Computed values

At the TM level, Ag₂FeGeSe₄ [No. 31] shows a largest local magnetic moment (spin contribution) of 3.101 μ_B.
At the DFT-PBEsol level, a sheet of HfVS2Se2 [C2/m] (1 layer) shows a work function Φ of 5.86 eV.
At the DFT (LDA) level, MgSc₄C₂S [No. 187] shows a near-Fermi-level density of states (DOS, window half-width ≈ 0.2 eV) of 0.548 states/eV per atom.
At the hybrid DFT (HSE06) level, copper replacing magnesium (CuMg) (site 1 of 3) in Mg₃Sc₂SiO₈ [No. 8] (1 in 6) shows a lattice constant a of 16.46 Å, a cell parameter along the b axis of 3.263 Å, a c of 5.698 Å, an average bond length at the dopant site (4 nearest neighbors) of 1.998 Å and a relative change in volume per atom of -0.073 %.
At the SCAN level, a neutral copper interstitial (Cuᵢ) in NiPtF₆ [No. 148] (32-atom cell, from the pure elements) (remark: doubtful: it includes the strain energy of another functional's geometry) shows an E_form of 2.26 eV.
At the DFT (r2SCAN) level, the (110) face of SrCa₃Zn₂ [No. 123] (10.5 Å film) shows a surface energy σ of 0.55 J/m^2.
According to r2SCAN+SOC, PbNbF6 [Fm-3m] has a formation energy of -2.87 eV/atom.
According to DFT-PBEsol, Au substituting for Zn (site 2 of 2) in Zn3Ta2O8 [C2/c] (1 in 6) (remark: doubtful) has a computed widest band gap in the vicinity of the Fermi level of 1.793 eV. When undoped Zn3Ta2O8 (C2/c) is measured, the band gap is 4.5 eV (powder, UV-Vis diffuse reflectance).
According to PBEsol+DMFT, YMnNi₄ [No. 216] has a largest screened d-shell local moment in the paramagnetic phase of 3.859 μ_B and a largest instantaneous d-electron local moment of 3.954 μ_B.
According to hybrid DFT (HSE06), Sb substituting for Sn (site 3 of 3) in Mg6Sn5Bi [C2/m] (1 in 10) has a substitution energy of -0.11 eV.
At the DFT (r2SCAN) level, a neutral vacant magnesium site (VMg) in MgZr₃Rh₄ [No. 166] (32-atom cell, from the pure elements) shows an E_form of 1.95 eV.
At the PET-MAD-S 1.6 (machine-learned potential) level, In4GaAs2N3 [C2/m] (remark: doubtful: the cell and its end members may not have kept one structure) shows an E_mix (ref. In₄GaN₅ and In₄GaAs₅, both I4/m) of 209.6 meV per atom.
At the DFT-PBEsol level, Mn₂Co₂₁B₆ [No. 225] shows a near-Fermi-level density of states (DOS, window half-width ≈ 0.4 eV) of 1.223 states/eV per atom, a spin polarization near the Fermi level of -20.20 % and a largest local magnetic moment (spin contribution) of 2.345 μ_B.
At the HSEsol level, the (112̄0) face of KCrS₂ [No. 164] (5.4 Å film) shows a total magnetic moment per atom of 0.58 μB per atom.
At the DFT-PBEsol level, a neutral vacant magnesium site (VMg) (next to 1 S and 3 Se) in Mg₃Zn₄S₂Se₅ [No. 160] (42-atom cell, from the pure elements) (remark: doubtful) shows an E_form of 4.87 eV.
According to vdW-DF-C09, Sc₂Zn₃Si [No. 69] has an atomic volume of 16.3 A^3/atom.